TaRh (space group Pmma) by HSE06 -> mean atomic volume 15.5 Å^3/atom
Au₂AlInO₄ (space group R3̄m) by N12 -> mean atomic volume 12.7 Å^3/atom
NbS (space group P6₃/mmc), wurtzite-type initial configuration by MS-PBEl -> mean atomic volume 18.8 Å^3/atom [lab value: NbS (P-6m2): volume 15.55 Å³/atom (diffraction)]
Ru₂IrCo₃Ni₂ (space group Pmmm), (001) biaxial strain, ε = +1.5% by PBEsol -> mean atomic volume 11.8 Å^3/atom
Co₃PdNi₄ (space group C2/m), (100) biaxial strain, ε = +1% by SevenNet-0 (machine-learned potential) -> mean atomic volume 11.5 Å^3/atom
CaAgBi (space group P6₃mc) by r2SCAN+SOC -> mean atomic volume 26.6 Å^3/atom
NiPt₆In (space group P4/mmm) by PET-OMat-S (machine-learned potential) -> mean atomic volume 15.6 Å^3/atom
Cs₂UO₂Br₄ (space group C2/m) by BEEF-vdW -> mean atomic volume 36.3 Å^3/atom [lab value: Cs2UO2Br4 (P21/c): volume 33.03 Å³/atom (100 K, diffraction)]
GeSc₂S₂Te₂ (space group Imm2) by PBEsol -> mean atomic volume 24.0 Å^3/atom
RbCdCO₃F (space group P6̄m2) by PBEsol+D3(BJ) -> mean atomic volume 14.2 Å^3/atom [lab value: RbCdCO3F (P-6c2): volume 15.23 Å³/atom (293 K, diffraction)]
TiPdNi₄ (space group F4̄3m), uniaxial strain ε = -1.2% along [001] by r2SCAN -> mean atomic volume 11.9 Å^3/atom
SnMo2S3Se3 (space group P3m1) by rev-vdW-DF2 -> mean atomic volume 20.6 Å^3/atom
C₈H₁₂S₄ (space group P1̄), under 4.5 GPa by r2SCAN+D3(BJ) (remark: doubtful: the cell isn't fully relaxed) -> mean atomic volume 8.9 Å^3/atom
PtAgO₂ (space group P2/m) by PBE0 -> mean atomic volume 13.6 Å^3/atom
Nb₅Ir (space group Cmmm), under 4 GPa by MS-B86bl -> mean atomic volume 16.7 Å^3/atom
Cs₂LiYI₆ (space group Fm3̄m), uniaxial strain ε = -1% along [110] by MS-PBEl -> mean atomic volume 46.2 Å^3/atom
Cd₄ZnHgSe₅Te (space group Cm), uniaxial strain ε = -1.5% along [001] by PBEsol -> mean atomic volume 28.1 Å^3/atom
TiTa₄Co₅ (space group P4/mmm) by PBEsol -> mean atomic volume 13.4 Å^3/atom
SrMgNiPdSi₂ (space group Cm) by PBEsol -> mean atomic volume 18.2 Å^3/atom
orthorhombic SrCuO₂, uniaxial strain ε = -1.2% along [001] by PBEsol -> mean atomic volume 14.0 Å^3/atom
ScAgZnAl (space group F-43m) by r2SCAN -> mean atomic volume 16.9 Å^3/atom
KCu4S3 (space group P4/mmm), -1% biaxial strain in the (001) plane by HSE06 -> mean atomic volume 17.5 Å^3/atom
BaBi₂O₄ (space group Cmcm) by r2SCAN -> mean atomic volume 17.4 Å^3/atom
SrCa₄MgS₆ (space group C2/m) by SevenNet-0+D3(BJ) (machine-learned potential) -> mean atomic volume 22.3 Å^3/atom
ordered Hf₀.₅Ti₀.₅O₂ (space group P4̄2₁m), (001) biaxial strain, ε = +0.5% by PET-OMat-S (machine-learned potential) -> mean atomic volume 11.8 Å^3/atom
Pt₂CuAl₄ (space group R3̄m) by r2SCAN -> mean atomic volume 15.1 Å^3/atom
Ba2AgSbO6 (space group I4/m), +1.2% uniaxial strain along [001] by SevenNet-0+D3(BJ) (machine-learned potential) -> mean atomic volume 14.9 Å^3/atom
Pd₆NiGa (space group P4/mmm) by PET-OMat-S (machine-learned potential) -> mean atomic volume 14.7 Å^3/atom
Ru2AgCu5 (space group P3m1), +3% uniaxial strain along [0001] by r2SCAN -> mean atomic volume 13.2 Å^3/atom
Na₅InF₈ (space group I4̄) by PBEsol -> mean atomic volume 11.7 Å^3/atom
Cs3KRb2Te6 (space group Imm2) by SevenNet-l3i5 (machine-learned potential) (remark: doubtful: it relaxed to a cell whose proportions differ from the given one's by over 8%) -> mean atomic volume 54.8 Å^3/atom
1T-NbSe₂ (space group P3̄m1) by optB88-vdW -> mean atomic volume 22.6 Å^3/atom [lab value: NbSe2 (P-6m2): volume 22.24 Å³/atom (diffraction)]